cubic AlCuPtIr (F-43m) by N12 (remark: without LO-TO splitting) => highest zone-center phonon 275 cm-1
cubic Ga₂Mg₆N (Fm-3m) by WC (remark: without LO-TO splitting) => highest zone-center phonon 477 cm-1
rhombohedral SbCrF₆ (R-3) by PBEsol (remark: without LO-TO splitting) => highest zone-center phonon 556 cm-1
monoclinic WNiO₄ (P2/c), (100) in-plane biaxial strain of +3% by HSE06 (remark: not the ground state; without LO-TO splitting) => highest zone-center phonon 901 cm-1 [expt.: unstrained WNiO4 (wolframite, monoclinic, P2/c): highest zone-centre phonon = 891 cm⁻¹ (powder, Raman)]
rhombohedral Mo₄Ta (R-3m) by PBEsol (remark: without LO-TO splitting) => highest zone-center phonon 246 cm-1
trigonal Pt₂NbSSe₅ (P3m1) by rVV10 (remark: without LO-TO splitting) => highest zone-center phonon 302 cm-1
CdSnF6 (Fm-3m) by PBEsol (remark: without LO-TO splitting) => highest zone-center phonon 618 cm-1
tetragonal TaTiO₄ (I4₁md) by SevenNet-l3i5 (machine-learned potential) (remark: without LO-TO splitting) => highest zone-center phonon 692 cm-1
layered MoLiO₂ (R-3m) by PBEsol (remark: without LO-TO splitting) => highest zone-center phonon 652 cm-1
tetragonal Ir₄NbMg₃ (P4/mmm) by PBEsol (remark: without LO-TO splitting) => highest zone-center phonon 371 cm-1
trigonal TiGe₂O₆ (P-31m), at the lattice parameters of TiSn₂O₆ by PBEsol (remark: without LO-TO splitting) => highest zone-center phonon 569 cm-1
cubic SnInAu₆ (Fm-3m) by PET-OMat-S (machine-learned potential) (remark: without LO-TO splitting) => highest zone-center phonon 121 cm-1
orthorhombic SnSe (Fmm2), at a pressure of 3 GPa by LDA (remark: without LO-TO splitting) => highest zone-center phonon 162 cm-1
tetragonal Au₂RuCo (I-4m2), at the lattice parameters of RuRhAu₂ by HSE12s (remark: doubtful: the result may have an error that comes from the set-up or the analysis; without LO-TO splitting) => highest zone-center phonon 365 cm-1
tetragonal AlNb₂ (I4/mmm), at the lattice parameters of Nb₂In by PBEsol+SOC (remark: without LO-TO splitting) => highest zone-center phonon 246 cm-1
orthorhombic Ni₃Rh₂ (Immm), (100) in-plane biaxial strain of -1.5% by SevenNet-l3i5 (machine-learned potential) (remark: without LO-TO splitting) => highest zone-center phonon 253 cm-1
tetragonal V₂GaYO₈ (I-4) by PBEsol (remark: without LO-TO splitting) => highest zone-center phonon 834 cm-1
trigonal Hg₂Mg₂SeTe₃ (P3m1) by PBEsol (remark: without LO-TO splitting) => highest zone-center phonon 267 cm-1
cubic RuLuRbH₆ (F-43m) by r2SCAN+D3(BJ)-ATM (remark: without LO-TO splitting) => highest zone-center phonon 1805 cm-1
tetragonal Al₃FeMn₂ (P4/mmm), [001], [110] shear strain component = +2.25% by PBEsol (remark: without LO-TO splitting) => highest zone-center phonon 369 cm-1
orthorhombic GaB₄P₄Sb (Imm2) by PET-OMAD-S (machine-learned potential) (remark: without LO-TO splitting) => highest zone-center phonon 728 cm-1
tetragonal Cu₃CoTi₄ (P4mm) by MACE-MPA-0 (machine-learned potential) (remark: without LO-TO splitting) => highest zone-center phonon 286 cm-1
monoclinic MgGeO₃ (P2₁/m) by PET-OMat-S+D3(BJ) (machine-learned potential) (remark: without LO-TO splitting) => highest zone-center phonon 836 cm-1 [expt.: MgGeO3 (R-3): highest zone-centre phonon = 719 cm⁻¹ (powder, 293 K, Raman spectroscopy)]
LuMn2Si2 (I4/mmm) by MACE-MPA-0 (machine-learned potential) (remark: without LO-TO splitting) => highest zone-center phonon 367 cm-1